LiCu2Si (Fm-3m): theory against experiment

Lattice constant a
- expt.: 5.776 Å (diffraction)
- calculated, DFT (r2SCAN): 5.702 Å
- calculated, DFT (PBEsol): 5.687 Å

Volume
- expt.: 12.04 Å³/atom (diffraction)
- calculated, DFT (PBEsol): 11.46 Å³/atom
- calculated, PET-OMat-S (machine-learned potential): 11.88 Å³/atom
- calculated, DFT (r2SCAN): 11.58 Å³/atom
- calculated, HSE12s+SOC: 12.04 Å³/atom
- calculated, r2SCAN-L: 11.75 Å³/atom
- calculated, PET-OMAD-S (machine-learned potential): 11.46 Å³/atom
- calculated, AM05: 11.48 Å³/atom
- calculated, MACE-MPA-0 (machine-learned potential): 11.94 Å³/atom
- calculated, DFT-LDA: 11.01 Å³/atom
- calculated, r2SCAN+rVV10: 11.5 Å³/atom
- calculated, DFT (PBE): 11.95 Å³/atom
- calculated, WC: 11.51 Å³/atom
- calculated, hybrid DFT (HSE06): 11.92 Å³/atom